{"compound": "tetragonal ZrAg₂In", "space_group": "P4mm", "method": "PET-OMAD-S (machine-learned potential)", "formation energy [eV/atom]": -0.1}
{"compound": "orthorhombic ZrMnFeP₂", "space_group": "F222", "method": "AM05", "density of states within about 0.4 eV of the Fermi level [states/eV per atom]": 0.680}
{"compound": "triclinic AgBi₃S₆", "space_group": "P1̄", "method": "AM05", "remark": "doubtful: it includes the strain energy of another functional's geometry", "formation energy [eV/atom]": -0.1}
{"compound": "10H-ZnS", "system": "-0.8% biaxial strain parallel to (0001)", "method": "HSEsol", "calculated smallest direct gap [eV]": 3.271, "experimental value": "unstrained ZnS (zinc blende, F-43m): band gap = 3.68 eV (direct, bulk)"}
{"compound": "atokite (Pd₃Sn)", "system": "+0.75% biaxial strain parallel to (111)", "method": "DFT-LDA", "remark": "without LO-TO splitting", "highest zone-center phonon [cm-1]": 212}
{"compound": "orthorhombic Y₂Mn₂CoNiGe₄", "space_group": "C222", "method": "r2SCAN+rVV10", "magnetic moment [μB/atom]": 0.8}
{"compound": "monoclinic InAlSe₂", "space_group": "Cc", "method": "SevenNet-l3i5 (machine-learned potential)", "shear modulus (Hill average) [GPa]": 12.06, "Young's modulus (Hill average) [GPa]": 30.40, "Poisson's ratio (Hill average)": 0.260, "longitudinal speed of sound in a polycrystal [km/s]": 2.892, "transverse speed of sound in a polycrystal [km/s]": 1.646, "elastic Debye temperature [K]": 179.5}
{"compound": "Ag3SO4F", "space_group": "P-43m", "method": "SevenNet-l3i5 (machine-learned potential)", "shear modulus (Hill average) [GPa]": 4.80, "Young's modulus (Hill average) [GPa]": 14.03, "elastic constant C11 [GPa]": 62.29, "elastic constant C12 [GPa]": 56.61, "elastic constant C44 [GPa]": 6.83, "Poisson's ratio (Hill average)": 0.460}
{"compound": "orthorhombic Ti₂W₂CN", "space_group": "Imm2", "method": "GGA-PBEsol", "density of states within about 0.2 eV of the Fermi level [states/eV per atom]": 0.647, "shear modulus (Hill average) [GPa]": 104.7, "Young's modulus (Hill average) [GPa]": 275.3, "Drude plasma energy (mean over directions) [eV]": 4.341, "resistivity times mean free path, ρλ (mean over directions) [10⁻¹⁶ Ω m²]": 10.15, "Poisson's ratio (Hill average)": 0.315}
{"compound": "orthorhombic Ti₃NbPd₈", "space_group": "Immm", "method": "GGA-PBEsol", "formation energy [eV/atom]": -0.6}
{"compound": "tetragonal Cd₅S₂SeTe₂", "space_group": "I4̄m2", "method": "GGA-PBEsol", "elastic Debye temperature [K]": 181.7}
{"compound": "cubic La₃AlS", "space_group": "Pm3̄m", "method": "HSE", "volume [Å³/atom]": 33}
{"compound": "hexagonal ZrHf₂B₆", "space_group": "P6/mmm", "method": "HSE", "remark": "doubtful: it includes the strain energy of another functional's geometry", "formation energy [eV/atom]": -1.1}
{"compound": "monoclinic MgSbO₂F", "space_group": "P2₁/m", "system": "+2% [001] uniaxial strain, lateral dimensions fixed", "method": "vdW-DF", "energy relative to the unstrained cell [meV/atom]": 2.037, "uniaxial stress, positive in tension [GPa]": 2.092}
{"compound": "CaMgInZn3", "space_group": "I4/mmm", "method": "HSE", "highest zone-centre vibration of the computed cell [cm⁻¹]": 209.2}
{"compound": "orthorhombic Nb₅Ni", "space_group": "Cmmm", "system": "+2% biaxial strain parallel to (001)", "method": "GGA-PBEsol", "volume [Å³/atom]": 17, "experimental value": "unstrained Nb5Ni (Fd-3m): volume = 16.44 Å³/atom (diffraction)"}
{"compound": "tetragonal Mg₂Mn₂Ti", "space_group": "I4/mmm", "method": "GGA-PBEsol", "remark": "doubtful", "formation energy [eV/atom]": 0.1}
{"compound": "trigonal PtTe₂", "space_group": "P3̄m1", "method": "DFT-LDA", "remark": "without LO-TO splitting", "highest zone-center phonon [cm-1]": 172}
{"compound": "hexagonal KIBr₂", "space_group": "P6₃/mmc", "method": "HSE", "calculated smallest direct gap [eV]": 2.933, "hole mass (harmonic mean over directions) [m_e]": 2.037, "shear modulus (Hill average) [GPa]": 1.20, "Young's modulus (Hill average) [GPa]": 3.44, "elastic constant C11 [GPa]": 8.35, "elastic constant C12 [GPa]": 5.14}
{"compound": "GeSi7", "space_group": "P-4m2", "method": "HSEsol", "calculated band gap [eV]": 1.0}
{"compound": "HfHgS2", "space_group": "P3m1", "method": "HSE", "calculated band gap [eV]": 0.4}
{"compound": "tetragonal VB", "space_group": "I4₁/amd", "method": "GGA-PBEsol", "formation energy [eV/atom]": -0.9, "experimental value": "VB (Cmcm): formation enthalpy = -138.49 kJ/mol (298 K)"}
{"compound": "Y2PdAg", "space_group": "P4/mmm", "system": "-1% biaxial strain in the (110) plane", "method": "PET-OMat-S (machine-learned potential)", "remark": "without LO-TO splitting", "highest zone-center phonon [cm-1]": 159}
{"compound": "rhombohedral GaAl₆N₄As₃", "space_group": "R3m", "method": "SevenNet-0 (machine-learned potential)", "remark": "doubtful: it relaxed to a cell whose proportions differ from the given one's by over 8%", "lowest optical phonon at the zone centre (negative if imaginary) [cm⁻¹]": 23.57}
{"compound": "tetragonal Mg₅STe₄", "space_group": "I4̄m2", "method": "r²SCAN", "volume [Å³/atom]": 31}
{"compound": "orthorhombic Nb₅Mo", "space_group": "Cmmm", "method": "GGA-PBEsol", "volume [Å³/atom]": 17}
{"compound": "cubic W₆IrNi", "space_group": "Pm3̄", "method": "DFT-LDA", "density of states within about 0.2 eV of the Fermi level [states/eV per atom]": 1.150}
{"compound": "hexagonal ReTe₂", "space_group": "P6̄m2", "method": "r2SCAN+rVV10", "formation energy [eV/atom]": 0.2}
{"compound": "orthorhombic TaW₄Mo", "space_group": "Cmm2", "method": "PBEsol+DMFT", "largest lasting moment of a d shell in the paramagnet [μB]": 0.026, "largest instantaneous moment of a d shell [μB]": 1.737, "mass enhancement of the quasiparticles": 1.018}
{"compound": "tetragonal MgBeGe₂P₄", "space_group": "I4̄", "system": "-1% biaxial strain parallel to (110)", "method": "GGA-PBEsol", "energy relative to the unstrained cell [meV/atom]": 1.942, "mean in-plane stress, positive in tension [GPa]": -1.599}
{"compound": "tetragonal CaSn₂Sb", "space_group": "P4/mmm", "system": "-4.5% biaxial strain parallel to (001)", "method": "GGA-PBEsol", "density of states within about 0.2 eV of the Fermi level [states/eV per atom]": 0.484, "mean in-plane stress, positive in tension [GPa]": -3.668}
{"compound": "trigonal Ga₆Se₅S", "space_group": "P3m1", "system": "at 1.5 GPa", "method": "evGW@r2SCAN", "calculated smallest direct gap [eV]": 2.368}